First-principles data

DFT-r2SCAN run on Zn2HgSe2Te (Cm) finished: volume = 26.7 Å³ per atom
DFT-r2SCAN run on ordered Mg0.25Zn0.75Te (P-43m) finished: volume = 29.9 Å³ per atom
DFT-PBEsol run on SrAl2C2 (P-3m1) finished: volume = 13.9 Å³ per atom
rigid-ion Morse (force field) run on sodalite-type C4A3 finished: volume = 14.6 Å³ per atom [expt.: volume = 15.12 Å³/atom (diffraction)]
PET-OMAD-S (machine-learned potential) run on SrMg2InAl (I4mm) finished: volume = 26.1 Å³ per atom
DFT (LDA) run on LaRhAl5 (P4/mmm) finished: volume = 18.6 Å³ per atom
DFT-r2SCAN run on ordered Sn0.25Si0.75 (Pmmn), -3% strain applied along the [010] axis finished: volume = 23.0 Å³ per atom
DFT (LDA) run on ordered In1.5Al0.5NAs (C2) finished: volume = 18.9 Å³ per atom